DFT results

triclinic MoO6Sb2 (space group P-1); r2SCANh; volume 14.3 Å³ per atom; vs experiment: volume 14.04 Å³/atom (diffraction)
orthorhombic Ir3Si5Th2 (space group Ibam); PBE; volume 17.5 Å³ per atom
tetragonal Ba2O6ReTi (space group P4/mmm); r2SCANh; volume 12.9 Å³ per atom
tetragonal N2NiY2 (space group I4/mmm); r²SCAN; volume 14.3 Å³ per atom
monoclinic BaFeNi3O8 (space group C2/m); r2SCAN+U; volume 13.8 Å³ per atom
monoclinic CoMn2O4 (space group P2/m); r2SCAN+rVV10; volume 10.7 Å³ per atom
tetragonal Li6OsSm (space group P4/nmm); r²SCAN; volume 21.2 Å³ per atom
Na3Cd2Bi3 (space group Cmcm); LDA; volume 28.4 Å³ per atom
KBi3O4F2 (space group Cm); r²SCAN; volume 17.6 Å³ per atom
CuAs2O3Cl (space group P6mm); r2SCAN+rVV10; volume 15.6 Å³ per atom
monoclinic F5MgNi (space group C2/c); r2SCAN+U; volume 11.5 Å³ per atom
W5SiB2 (space group I4/mcm); PBE; volume 12.8 Å³ per atom
tetragonal Al8Mn5 (space group I4/mmm); r²SCAN; volume 14.8 Å³ per atom
tetragonal CrO4Ru (space group I41md); r²SCAN; volume 10.1 Å³ per atom
tetragonal Au7Pd7Tb2 (space group P-42m); r²SCAN; volume 17.2 Å³ per atom
tetragonal Ca5Ir2N6 (space group I4/mmm); PBE; volume 15.7 Å³ per atom
orthorhombic Au2O4Pd (space group Immm); r2SCAN+rVV10; volume 13.1 Å³ per atom
tetragonal Sb2Ti (space group I4/mcm); r²SCAN; volume 21.7 Å³ per atom; vs experiment: volume 21.42 Å³/atom (293 K, diffraction)
tetragonal EuKO4Ti (space group P4/nmm); r²SCAN; volume 13.6 Å³ per atom
hexagonal Cl3Sc2 (space group P6322); r²SCAN; volume 20.2 Å³ per atom
SbAs3TeS5 (space group P21); r2SCAN+rVV10; volume 25.8 Å³ per atom
tetragonal CrK3O8 (space group I-42m); r2SCAN+U; volume 14.1 Å³ per atom; vs experiment: volume 14.14 Å³/atom (173 K, diffraction)
trigonal Cl2Te2WZn (space group P3m1); r2SCAN+D4; volume 24.1 Å³ per atom
orthorhombic Be2N3P (space group Cmc21); r²SCAN; volume 7.8 Å³ per atom
hexagonal NpPbPd (space group P63/mmc); PBE; volume 22.0 Å³ per atom
tetragonal Cs2F7Li2Rb3 (space group I4/mmm); r2SCAN+rVV10; volume 18.8 Å³ per atom
AsNF8 (space group P1); r2SCAN+D4; volume 14.2 Å³ per atom
cubic BiNaTl2 (space group Fm-3m); r²SCAN; volume 30.4 Å³ per atom
orthorhombic BaF4Ni (space group Cmc21); r²SCAN; volume 14.5 Å³ per atom; vs experiment: volume 14.59 Å³/atom (296 K, diffraction)
RbCuTa2Te5 (space group P21/m); r²SCAN; volume 31.1 Å³ per atom
CsAgHfTe3 (space group P21/m); r2SCAN+rVV10; volume 33.7 Å³ per atom
trigonal ClOSc2 (space group P3m1); r2SCAN+rVV10; volume 16.3 Å³ per atom